DFT results

r2SCAN meta-GGA run on Mn3CuP2O9 in P-1 finished: max. atomic spin moment m_s = 4.530 μB
PBE+U run on Ni₂Ca₄O₇ in Cmce finished: max. atomic spin moment m_s = 1.220 μB
r2SCAN meta-GGA run on MnBiSe₃ in C2/m finished: max. atomic spin moment m_s = 3.288 μB
HSE06 hybrid DFT run on BiRuFe2O6 in R3 finished: max. atomic spin moment m_s = 3.938 μB
PBE+U run on GdMn3Pb2 in P6/mmm finished: max. atomic spin moment m_s = 7.160 μB
PBE+D3(BJ) run on VAlO₂Se₂ in P6̄m2, at 4 GPa finished: max. atomic spin moment m_s = 0.342 μB
r2SCAN meta-GGA run on Heusler TiCo2Sn in Fm-3m finished: max. atomic spin moment m_s = 1.240 μB, polycrystalline Poisson's ratio ν (Hill average) = 0.274, polycrystalline longitudinal sound velocity = 5.881 km/s, polycrystalline shear wave velocity = 3.281 km/s, Debye temperature from elastic wave velocities = 452.1 K; vs experimental value: ordered moment = 1.03 μB (for Co, Moment per Co)
PBE+U run on Os₂EuB₂ in Fddd finished: max. atomic spin moment m_s = 6.640 μB